First-principles data

- HgBe3S2Se2 in Pmm2, -0.8% biaxial strain in the (001) plane: r²SCAN (remark: without LO-TO splitting) maximum zone-center phonon frequency (no LO-TO splitting) 605 cm-1
- In5NAs3Sb in R3m, at 2 GPa: r²SCAN (remark: without LO-TO splitting) maximum zone-center phonon frequency (no LO-TO splitting) 519 cm-1
- IrRbSe2 in R-3m, same cell size and shape as KIrSe2: PET-OMat-S+D3(BJ) (machine-learned potential) (remark: without LO-TO splitting) maximum zone-center phonon frequency (no LO-TO splitting) 227 cm-1
- Al2Ru3W in P4/mmm: PET-OMat-S (machine-learned potential) (remark: without LO-TO splitting) maximum zone-center phonon frequency (no LO-TO splitting) 358 cm-1
- delta-WN in P-6m2, +0.75% shear strain between [0001] and [1-100]: PET-OMat-S (machine-learned potential) (remark: without LO-TO splitting) maximum zone-center phonon frequency (no LO-TO splitting) 393 cm-1
- C4CuGaN4 in P-43m: r²SCAN (remark: without LO-TO splitting) maximum zone-center phonon frequency (no LO-TO splitting) 2282 cm-1
- Zr3Au in P4/mmm: GGA-PBEsol (remark: without LO-TO splitting) maximum zone-center phonon frequency (no LO-TO splitting) 199 cm-1
- As2GaIn5Sb4 in C2, biaxially strained by +1.5% in the (001) plane: GGA-PBEsol (remark: without LO-TO splitting) maximum zone-center phonon frequency (no LO-TO splitting) 209 cm-1
- BaCa3Te4 in Pm-3m: MACE-MPA-0 (machine-learned potential) (remark: without LO-TO splitting) maximum zone-center phonon frequency (no LO-TO splitting) 138 cm-1
- YSc2InN in P4/mmm, +1.5% uniaxial strain along [110]: GGA-PBEsol (remark: without LO-TO splitting) maximum zone-center phonon frequency (no LO-TO splitting) 486 cm-1
- As2Ba2O7 in Imma: SevenNet-l3i5 (machine-learned potential) (remark: without LO-TO splitting) maximum zone-center phonon frequency (no LO-TO splitting) 734 cm-1
- pyrite-type O2Sn: HISS (remark: without LO-TO splitting) maximum zone-center phonon frequency (no LO-TO splitting) 704 cm-1 [experimental value: O2Sn (rutile, P42/mnm): highest zone-centre phonon 779.2 cm⁻¹ (powder, Raman)]